{"formula": "MgNbCo2", "sg": "P4/mmm", "xc": "AM05", "lowest zone-center optical phonon frequency (negative if imaginary) [1/cm]": 161.2}
{"formula": "Ba2NiZn", "sg": "R3m", "xc": "r2SCAN", "remark": "without LO-TO splitting", "highest Γ-point phonon frequency [1/cm]": 151}
{"formula": "BaCaAs2", "sg": "P-6m2", "xc": "HSE06", "remark": "doubtful: it includes the strain energy of another functional's geometry", "heat of formation [eV atom⁻¹]": -1.2}
{"formula": "K4H4TeSSe2", "sg": "Cm", "xc": "PBEsol", "CBM effective mass [mₑ]": 0.36}
{"formula": "RbOsF6", "sg": "R-3m", "xc": "HSE06", "remark": "without LO-TO splitting", "highest Γ-point phonon frequency [1/cm]": 695}
{"formula": "KAuC2", "sg": "P42/mmc", "case": "+1.2% biaxial strain in the (001) plane", "xc": "HISS", "computed minimum vertical band gap [eV]": 3.324}
{"formula": "HfTi2SiO8", "sg": "Cmm2", "xc": "HLE17", "hole eff. mass (directional harmonic avg.) [mₑ]": 2.549}
{"formula": "Sc3As2", "sg": "R-3m", "xc": "HISS", "DOS near EF (about ±0.2 eV) [states/eV per atom]": 0.556}
{"formula": "K2LiAs", "sg": "R3m", "xc": "PBEsol", "remark": "without LO-TO splitting", "highest Γ-point phonon frequency [1/cm]": 278}
{"formula": "B2 rhodium aluminide", "sg": "Pm-3m", "case": "-3% biaxial strain in the (110) plane, other dimensions held", "xc": "HSE06", "computed band gap [eV]": 0.0}
{"formula": "Lu2C3N6", "sg": "R-3c", "xc": "CAM-B3LYP", "atomic volume [Å³/atom]": 15, "observed": "volume 15.13 Å³/atom (293 K, diffraction)"}
{"formula": "Rb2BaThS4", "sg": "P2/m", "xc": "rev-vdW-DF2", "computed band gap [eV]": 2.3}
{"formula": "K3Na6As2P", "sg": "Immm", "xc": "HSE03", "lowest zone-center optical phonon frequency (negative if imaginary) [1/cm]": 50.69}
{"formula": "HfTiSn4", "sg": "I422", "xc": "r2SCAN", "atomic volume [Å³/atom]": 25}
{"formula": "Hf2TiSe4Te2", "sg": "P3m1", "xc": "rVV10", "lowest zone-center optical phonon frequency (negative if imaginary) [1/cm]": 17.83}
{"formula": "Ta3Pd2Zn", "sg": "P4mm", "xc": "MACE-MPA-0 (machine-learned potential)", "heat of formation [eV atom⁻¹]": -0.3}
{"formula": "SrMgO2", "sg": "P4/nmm", "xc": "PBEsol", "remark": "without LO-TO splitting", "highest Γ-point phonon frequency [1/cm]": 621}
{"formula": "Cd2OS", "sg": "P3m1", "case": "at 2 GPa", "xc": "LDA", "lowest zone-center optical phonon frequency (negative if imaginary) [1/cm]": 30.88}
{"formula": "TaInS2", "sg": "P-6m2", "xc": "PBEsol", "DOS near EF (about ±0.2 eV) [states/eV per atom]": 0.320, "average Fermi velocity [10⁵ m/s]": 5.044, "Drude ħω_p (rms average over x, y and z) [eV]": 3.502, "bare in-plane plasma frequency ωp,ab [eV]": 3.741, "free-carrier plasma energy in the c direction [eV]": 2.967, "orientationally averaged ρλ figure of merit [10⁻¹⁶ Ω m²]": 23.10}
{"formula": "Na2RuO2Cl4", "sg": "I4/mmm", "xc": "r2SCAN", "direction-averaged optical dielectric constant": 3.544, "long-wavelength refractive index n∞ averaged over polarisation directions": 1.883}
{"formula": "Cs2LiAlCl6", "sg": "Fm-3m", "xc": "WC", "atomic volume [Å³/atom]": 25}
{"formula": "ZrTiS4", "sg": "P-1", "xc": "PBEsol", "ω_max(Γ) of the simulation cell [1/cm]": 405.2, "enthalpy of mixing ΔH_mix from the P21/c end members TiS2 and ZrS2 [meV/atom]": 14.17}
{"formula": "N2S3O2", "sg": "C2/c", "case": "at 4 GPa", "xc": "rVV10", "lowest zone-center optical phonon frequency (negative if imaginary) [1/cm]": 51.35}
{"formula": "In4Sb3P", "sg": "Cm", "case": "on the lattice of In4As3P", "xc": "PBEsol+D3(BJ)", "computed minimum vertical band gap [eV]": 0.254}